Calculated properties

Compound  Space group  System  lab value  Theory  Remark  Result
HfSnTe3S  #6  2D sheet, layer number N = 1  -  PBE+D3(BJ)  -  cleavage energy 0.37 J/m2
ordered Ge0.5Sn0.5O2  #65  (010) face, 13.1 Å slab  -  HSE06@PBE  -  computed smallest direct gap 2.583 eV
GaAl5AsP5  #25  P_Al⁰ defect (next to 4 P), periodic cell with 24 atoms  -  DFT-r2SCAN  doubtful  net spin moment of the cell 0.083 μB
Si3Ge2Sn  #8  -  -  DFT-PBE  -  volume 23.8 Å³/atom
BeCo2O3  #44  V_Be⁰ defect, periodic cell with 30 atoms  -  DFT-PBE  -  net spin moment of the cell 0.000 μB; largest spin moment on one atom 2.266 μB
ordered In0.5Ga0.5P0.5As0.5  #8  (010) face, 10.3 Å slab  -  HSE06@PBE  -  ionization potential 5.48 eV
Ti4CN3  #221  Nb_Ti defect (next to 6 N), doped with 12.5% niobium  -  DFT-PBEsol  -  density of states within about 0.4 eV of the Fermi level 0.367 states/eV per atom
ordered BeGeAs1.5P0.5  #6  -  -  DFT-PBE  -  formation energy -0.15 eV/atom
Na3CaLuSe4  #215  Na_Lu⁰ defect, relative to the pure elements, supercell of 36 atoms  -  DFT-r2SCAN  doubtful: it includes the strain energy of another functional's geometry  formation energy 4.95 eV
Hf2TaNbC4  C2/m  (010) surface, 8.1 Å film  -  DFT-r2SCAN  doubtful: it includes the strain energy of another functional's geometry  surface energy 3.55 J/m2
GaAlN2  P3m1  (11-20) surface, 6.3 Å film  -  PBEsol+D3  -  ionization potential 5.86 eV
ordered Sc0.8In0.2N  #166  O_N defect (site 2 of 3), doped with 6.67% oxygen  -  DFT-r2SCAN  -  lattice constant a 3.215 Å; lattice constant c 39.14 Å; mean distance from the doped site to its 6 nearest neighbours 2.303 Å; change in volume per atom -0.308 %
TiWTe8  #89  -  -  DFT-PBEsol  -  lowest optical phonon at the zone centre (negative if imaginary) -69.69 cm⁻¹
NbN  #109  (110) face, 17.5 Å slab  -  DFT-PBE  -  surface energy 2.70 J/m2
CsI3  #62  (001) face, 5.2 Å slab  bulk CsI3 (Pnma): band gap 1.79 eV (single crystal)  DFT-HSE06  -  computed band gap 3.03 eV
ordered Al0.75In0.25N  #8  (010) face, 4.8 Å slab  -  DFT-PBEsol  -  electron affinity 4.14 eV
ε-Cu3Sn  Pmmn  -  a = 4.32, b = 5.49, c = 4.74 Å (diffraction, on the paper's own axes)  DFT-r2SCAN  -  lattice constant a 4.287 Å; lattice constant b 5.484 Å; lattice constant c 4.787 Å
TiW  #11  (001) face, 10.3 Å slab  -  DFT-PBEsol  -  mean distance to the nearest neighbour 2.599 Å; distance between the film's outermost nuclei 8.702 Å; shortest distance between two atoms 2.529 Å
TiW7  P2/m  -  -  DFT-r2SCAN  -  density of states within about 0.4 eV of the Fermi level 0.467 states/eV per atom
ordered In0.5Ga0.5Te  #166  (11-20) face, 8.5 Å slab  -  BLYP  -  work function 4.35 eV
SnSTe  #156  2D sheet, 2-layer slab  -  WC  -  density of states within about 0.2 eV of the Fermi level 0.347 states/eV per atom
Bi4Se3SCl4  Pm  -  -  MACE-MPA-0+D3(BJ) (machine-learned potential)  -  formation energy -0.82 eV/atom
RuPdSi4  #166  -  -  DFT-PBE  -  formation energy -0.26 eV/atom
Cr2In  I4/mmm  (110) surface, 8.5 Å film  -  DFT (LDA)  doubtful: it includes the strain energy of another functional's geometry  surface energy 1.76 J/m2
olivine-type LiMnAsO4  -  -  -  WC  not the ground state  largest spin moment on one atom 4.391 μB
Sc2H3P3O9  #176  -  -  r²SCAN0  -  computed widest gap near the Fermi level 7.869 eV; computed gap between filled and empty levels 7.869 eV
Ga2Al3As5  Cm  (11-20) surface, 4.0 Å film  -  DFT-PBEsol  -  surface energy 0.63 J/m2
ordered Sc0.75In0.25N  #221  -  -  DFT-PBEsol  doubtful: it includes the strain energy of another functional's geometry  energy of mixing from ScN and InN in the Fm-3m structure 57.44 meV/atom
rhombohedral CdSnO3  -  (0001) face, 15.0 Å slab  bulk CdSnO3 (ilmenite, R-3): band gap 3.07 eV  vdW-DF-cx  -  computed band gap 1.47 eV
ScTlSe2  #166  (11-20) face, 5.8 Å slab  -  DFT-PBE  -  ionization potential 4.15 eV
GaB2N2As  #8  (010) face, 4.5 Å slab  -  PBE+D3(BJ)  -  work function 4.86 eV
ordered HfS1.5Se0.5  #8  2D sheet, layer number N = 1  -  r²SCAN+D3(BJ)+SOC  -  cleavage energy 0.32 J/m2